Simulation summary

[DFT-PBEsol] InScO3 in #194 (remark: without LO-TO splitting): highest zone-center phonon = 640 cm-1
[PBE+D3(BJ)] β-GaS in P63/mmc: volume = 21.8 Å³/atom [experiment: volume = 21.57 Å³/atom (diffraction)]
[DFT-r2SCAN] Rb2TeBrF6 in #225: density of states within about 0.2 eV of the Fermi level = 0.388 states/eV per atom
[PET-OMat-S (machine-learned potential)] SnGeSiN4 in Pm: lowest optical phonon at the zone centre (negative if imaginary) = 79.54 cm⁻¹
[TPSS] GeSi3O8 in P312, P312 order with 50% unlike pairs (remark: doubtful: it includes the strain energy of another functional's geometry): energy relative to the P3 order = 0.268 meV/atom
[DFT-r2SCAN] In3Bi in Fm-3m: density of states within about 0.2 eV of the Fermi level = 0.522 states/eV per atom
[PET-OMAD-S (machine-learned potential)] Nb2CN in #123: volume = 10.8 Å³/atom
[Tersoff (force field)] ordered Si0.5Ge0.5 in #187: shear modulus (Hill average) = 55.39 GPa, Young's modulus (Hill average) = 136.8 GPa, elastic constant C11 = 165.0 GPa, elastic constant C12 = 54.12 GPa, elastic constant C13 = 40.73 GPa, elastic constant C33 = 174.7 GPa